Calculated properties

BaMnOsO6 (space group P-31c) / DFT-r2SCAN / calculated energy gap 0.00 eV
NbMn8Fe3 (space group P3m1) / DFT-r2SCAN (remark: doubtful: it relaxed to a cell whose proportions differ from the given one's by over 8%) / DOS within ~0.4 eV of EF 0.754 states/eV per atom / spin polarization near the Fermi level -20.98 % / modulus of rigidity (Hill average) 78.12 GPa / Young's modulus E in the Hill approximation 174.4 GPa / C11 171.4 GPa / C12 8.76 GPa
double perovskite strontium aluminum tantalate, +1% uniaxial strain parallel to [110] / SevenNet-l3i5 (machine-learned potential) / strain energy per atom 0.966 meV per atom / σ_uniaxial (tensile > 0) 2.535 GPa
Y2AuCd (space group Fm-3m) / PET-MAD-S 1.6 (machine-learned potential) / longitudinal wave speed cL in a polycrystal 3.565 km s⁻¹ / polycrystalline transverse sound velocity 1.790 km s⁻¹ / Debye temperature (elastic) 206.2 K
α-cristobalite GeO2 (space group P41212) / DFT-PBEsol / V/N 14.9 Å3/atom; vs measured: GeO2 (P42/mnm): volume = 9.26 Å³/atom (diffraction)
ordered ZrTa2MoSi1.5Ge0.5 (space group C2) / N12 / DOS within ~0.4 eV of EF 0.715 states/eV per atom
Ti4RuNiAl6 (space group Imm2) / DFT-PBEsol / heat of formation -0.46 eV per atom
URh2Ge2 (space group Fmmm) / DFT-PBEsol / V/N 16.8 Å3/atom
TiAu4 (space group I4/m), (001) in-plane biaxial strain of +1% / r2SCAN+rVV10+SOC / strain energy per atom 0.980 meV per atom / half-trace of the in-plane stress tensor (compression negative) 1.043 GPa
Mn2IrZn2PtAl2 (space group P-4m2) / DFT-HSE06 / heat of formation -0.52 eV per atom
K2MnCl4Br2 (space group I4/mmm), +2.4% uniaxial strain parallel to [001] / N12 / conduction-band effective mass 0.90 m_0
Ce3Pt4Ge2Si2 (space group Immm), at p = 3 GPa / DFT-PBEsol / calculated energy gap 0.00 eV
Co2GaGe (space group Fm-3m), fixed Co2AlGe cell / DFT-PBEsol / incompressibility 212 GPa
ordered Cd0.75Zn0.25Te0.5Se0.5 (space group Pm), ordered P1 structure with 58% unlike-atom pairs / PET-OMAD-S (machine-learned potential) / heat of formation -0.47 eV per atom
ordered Cd0.25Hg0.75Te (space group R3m) / Stillinger-Weber (force field) / V/N 33.8 Å3/atom
Co3Ni3Ge2Si4 (space group Pm), +2.25% [100]/[010] shear strain / BEEF-vdW / DOS within ~0.4 eV of EF 0.524 states/eV per atom